DFT results

r2SCAN+U gives SrFe2(SO3)4 (#10) (600 K) an a-axis lattice thermal conductivity of 1.5 W/mK, a b-axis lattice thermal conductivity of 2.4 W/mK and a c-axis lattice thermal conductivity of 1.4 W/mK. r2SCAN+U and HSE06 predicts that NbVO4 (#35) has a total (electronic + ionic) dielectric constant of 37.1. Experimentally, Pr2NiO4 (Cmce) has a volume of 13.16 Å³/atom (diffraction). r2SCAN+U gives K2NiF4-type Pr2NiO4 an atomic volume of 13.2 Å³/atom. r2SCAN meta-GGA predicts that gallium tantalate (#30) has a highest polar LO phonon frequency of 827 cm^-1. r2SCAN meta-GGA predicts that Ca3SeS2 (#164) has a highest polar LO phonon frequency of 333 cm^-1. r2SCAN meta-GGA predicts that LaTiF7 (#14) has an electronic contribution to the dielectric constant of 2.44, an ionic contribution to the dielectric constant of 7.42, a n of 1.56, a birefringence δ of 0.013, a normal-incidence reflectance below the band gap of 0.048 and an electronic polarizability volume of 10.8 Å³ per formula unit. r2SCAN+U and HSE06 predicts that iseite (Mn2Mo3O8) has a ν of the strongest IR band of 426 cm^-1, a band strength A of the most intense IR absorption of 1830 km/mol, an infrared intensity sum of 9944 km/mol and a highest polar LO phonon frequency of 829 cm^-1. PBEsol+U predicts that blossite (copper pyrovanadate) has a highest polar LO phonon frequency of 999 cm^-1. r2SCAN+rVV10 gives BaCuBSe3 (#12) (remark: has imaginary modes) a phonon ω_min (imaginary modes negative) of -19 cm^-1, a maximum phonon frequency of 775 cm^-1 and a maximum ωLO(Γ) of 775 cm^-1. r2SCAN+rVV10 predicts that Al2SbP (#115) (600 K) has a median mean free path of heat-carrying phonons of 110 nm, a median vg of heat-carrying phonons of 2.8 km/s and a median relaxation time τ of the heat carriers of 41 ps. r2SCAN meta-GGA gives CaMgIn4S8 (#160) a highest polar LO phonon frequency of 378 cm^-1. r2SCAN+rVV10 and HSE06 gives CoGeOS (#11) (remark: has imaginary modes) an electronic contribution to the dielectric constant of 6.83, a n of 2.61, a birefringence δ of 0.934, a normal-incidence reflectance below the band gap of 0.199, an electronic polarizability volume of 10.8 Å³ per formula unit and a highest polar LO phonon frequency of 637 cm^-1. r2SCAN+SOC gives BaAg2ZrS4 (#23) a Sa (undoped, 600 K) of 83 μV/K, a Sa (undoped, 900 K) of 171 μV/K, a thermopower S (undoped, b direction, 600 K) of 505 μV/K, a thermopower S (undoped, b direction, 900 K) of 428 μV/K, an undoped thermopower at 600 K with ∇T along c of 442 μV/K and an undoped thermopower at 900 K with ∇T along c of 327 μV/K. r2SCAN meta-GGA gives SrAsF5 (#57) a √⟨u_a²⟩ of F at 298 K of 0.153 Å, a root-mean-square displacement of fluorine atoms along b at 298 K of 0.158 Å and a u_rms,∥c(F, 298 K) of 0.147 Å. r2SCAN+rVV10 and r2SCAN gives C3H5CdNO2S (#19) a dimensionless Fröhlich coupling strength for electrons of 4.42, an electron polaron binding energy of 127 meV, a hole Fröhlich coupling constant of 4.62, a polaronic binding energy of a hole of 132 meV and an effective LO phonon energy ħω_LO of 26 meV. HSE06+SOC gives p-type conduction in potassium tetrafluoroargentate(III) (#140) a thermopower S with 1e+18 carriers/cm³ at 600 K of 812 μV/K, a thermopower S with 1e+19 carriers/cm³ at 600 K of 614 μV/K, a thermopower S with 1e+20 carriers/cm³ at 600 K of 416 μV/K and a thermopower S with 1e+21 carriers/cm³ at 600 K of 225 μV/K.